First-principles data

formula, symmetry, system, functional, remark, result, observed
Fe6Ga2N, "Fm-3m, #225", -, WC, -, DOS near EF (about ±0.2 eV) 0.914 states/eV per atom; spin polarisation of the electronic states near the Fermi level -30.04 %; maximum local spin moment 1.678 μ_B, -
Al4SiC4, P63mc, -2% uniaxial strain along [0001], HSE, -, volume per atom 11.0 Å3/atom, "unstrained Al4SiC4 (P63mc): volume 11.20 Å³/atom (298 K, diffraction)"
SrCaY4O8, "F-43m, #216", -, r²SCAN, -, volume per atom 16.3 Å3/atom, -
KLaO2, P63/mmc, -, rev-vdW-DF2, doubtful, CBM effective mass 0.53 m₀, -